F$_{6}$RhSb (space group R$\bar{3}$); MS-PBEl; average volume per atom 16 Å3/atom
F$_{6}$LiRbZr (space group P312); PET-MAD-S 1.6 (machine-learned potential); bulk elastic modulus 28 GPa
SeSn$_{2}$Te (space group P$\bar{6}$m2); r2SCAN; density 6.079 g/cm³; average nearest-neighbor distance ⟨d$_{NN}$⟩ 3.094 Å; lattice parameter a 4.276 Å; unit cell dimension c 7.658 Å; average Sn-site bond length (6 nearest neighbors) 3.125 Å
4H-SZn (space group P6$_{3}$mc), -3% strain along [1$\bar{1}$00], no Poisson relaxation; B3PW91; theoretical minimum vertical band gap 3.611 eV; vs lab value: unstrained SZn (4H, P63mc): band gap 3.85 eV
CrLiNaO$_{4}$ (space group I$\bar{4}$); evGW0@r2SCAN; theoretical minimum vertical band gap 7.025 eV
Ba$_{3}$Pd$_{8}$Pt (space group R$\bar{3}$m), constrained to the Ca$_{3}$PtPd$_{8}$ lattice; r2SCAN; single-crystal elastic constant C33 238.0 GPa; single-crystal elastic constant C44 48.47 GPa; VRH Poisson's ratio 0.371; v$_{L}$ (polycrystal) 4.547 km/s; aggregate shear-wave velocity V$_{S}$ 2.061 km/s; elastic-constant Debye temperature T$_{D}$ 262.7 K
Al$_{2}$S$_{4}$Sr (space group I422), constrained to the BaAl$_{2}$S$_{4}$ lattice; HSE06; theoretical energy band gap 4.7 eV
Fr$_{3}$Lu$_{2}$S$_{6}$Y (space group C2/m); HSE06; lattice parameter a 7.031 Å; lattice constant b 12.18 Å; unit cell dimension c 8.488 Å; density 6.182 g/cm³; average nearest-neighbor distance ⟨d$_{NN}$⟩ 2.934 Å; conventional unit cell angle β 106.0 °
MnFe2Pt2Pd5 (space group P4mm), -2.4% biaxial strain in the (001) plane; PBEsol (remark: doubtful); near-Fermi-level density of states (DOS, window half-width ≈ 0.2 eV) 1.028 states/eV per atom; DOS spin polarization near E$_{F}$ -22.00 %; total energy per atom referenced to zero strain 13.58 meV atom⁻¹
Ga2SeS (space group P-6m2); PET-OMAD-S+D3(BJ) (machine-learned potential) (remark: without LO-TO splitting); highest-frequency Γ mode without LO–TO splitting 348 1/cm; vs lab value: GaSe0.5S0.5 (alloy, layered hexagonal, P63/mmc): highest zone-centre phonon 340 cm⁻¹ (Raman spectroscopy)
AgLaMgSn$_{2}$ (space group I$\bar{4}$m2); TPSS; formation energy -0.5 eV atom⁻¹
Ag$_{8}$Al (space group I4/mmm); PET-OMAD-S (machine-learned potential); bulk elastic modulus 114 GPa
Mg4Co8Al3Si (space group Pm-3m); r2SCAN; formation energy -0.1 eV atom⁻¹
In3Ga4Sb4As3 (space group R3m); PBEsol; formation energy -0.1 eV atom⁻¹
ScPb2TaO6 (space group P21/c), at 6 GPa; PBEsol; average volume per atom 13 Å3/atom
FGaS (space group P3m1), P = 2 GPa; r2SCAN+D3(BJ); hole eff. mass (directional harmonic avg.) 1.723 m_e
Ag$_{2}$CdSe$_{3}$SnTe (space group Ama2); PET-OMat-S (machine-learned potential); aggregate shear-wave velocity V$_{S}$ 1.420 km/s; elastic-constant Debye temperature T$_{D}$ 152.6 K
NbNiPt$_{2}$ (space group I4/mmm); HSE06; single-crystal elastic constant C13 209.7 GPa; single-crystal elastic constant C33 399.9 GPa; single-crystal elastic constant C44 142.9 GPa; VRH Poisson's ratio 0.307; v$_{L}$ (polycrystal) 5.234 km/s; aggregate shear-wave velocity V$_{S}$ 2.763 km/s
C$_{24}$H$_{12}$Cl$_{4}$N$_{4}$O$_{2}$S$_{8}$ (space group P$\bar{1}$), P = 1 GPa; vdW-DF; near-Fermi-level density of states (DOS, window half-width ≈ 0.4 eV) 0.077 states/eV per atom
Co$_{5}$NiPt$_{2}$ (space group R3m); PBEsol; average volume per atom 12 Å3/atom
C$_{8}$H$_{14}$O$_{4}$ (space group P1); MACE-MPA-0+D3(BJ) (machine-learned potential) (remark: doubtful: it relaxed to a cell whose proportions differ from the given one's by over 8%); average volume per atom 9 Å3/atom; vs lab value: volume 8.53 Å³/atom (296 K, diffraction)
Ir$_{3}$Mn$_{4}$Ni (space group I4/mmm); PBEsol; near-Fermi-level density of states (DOS, window half-width ≈ 0.2 eV) 0.942 states/eV per atom; DOS spin polarization near E$_{F}$ 25.57 %; maximum local spin moment 3.306 μB; magnetocrystalline anisotropy per atom (positive favours an easy axis over an easy plane) -0.318 meV atom⁻¹; MAE per unit volume (positive for easy-axis anisotropy) -3.879 MJ/m³; μ$_{orb}$ of the most magnetic element 0.071 μB
HfRhP (space group Pnma), +1.5% biaxial strain in the (001) plane; SevenNet-0 (machine-learned potential); total energy per atom referenced to zero strain 2.651 meV atom⁻¹; half-trace of the in-plane stress tensor (compression negative) 1.844 GPa
chalcopyrite CdSiAs2 (space group I-42d), -1% uniaxial strain along [001]; PBEsol; hole eff. mass (directional harmonic avg.) 0.103 m_e; total energy per atom referenced to zero strain 0.374 meV atom⁻¹; axial stress under uniaxial loading (tensile positive) -0.477 GPa
Co$_{2}$CuZr$_{2}$ (space group C2/c); EAM (force field) (remark: doubtful: it relaxed to a cell whose proportions differ from the given one's by over 8%; without LO-TO splitting); highest-frequency Γ mode without LO–TO splitting 300 1/cm
CdMg$_{2}$Se$_{4}$Zn (space group I$\bar{4}$2m); r2SCAN; average volume per atom 26 Å3/atom
CrNi$_{3}$S$_{4}$ (space group P$\bar{4}$3m); TASK; near-Fermi-level density of states (DOS, window half-width ≈ 0.2 eV) 1.085 states/eV per atom
AgB$_{2}$CuSe$_{4}$ (space group I$\bar{4}$); HSE06; theoretical energy band gap 2.7 eV
GaN$_{3}$Sc$_{2}$ (space group Cmcm), +3% equibiaxial strain in (100), other strain components zero; PBEsol; half-trace of the in-plane stress tensor (compression negative) 10.38 GPa
As$_{2}$BaSb (space group C2/m), strained +2.25% in shear between [010] and [100]; PBEsol; near-Fermi-level density of states (DOS, window half-width ≈ 0.2 eV) 0.143 states/eV per atom; total energy per atom referenced to zero strain 1.278 meV atom⁻¹; shearing stress 0.634 GPa
Ag$_{2}$BeGeSTe$_{3}$ (space group P1); LDA; hole eff. mass (directional harmonic avg.) 0.171 m_e
C$_{12}$H$_{12}$F$_{4}$CuN$_{2}$ (space group P$\bar{1}$); HSE06+D3(BJ) (remark: doubtful); hole eff. mass (directional harmonic avg.) 1.449 m_e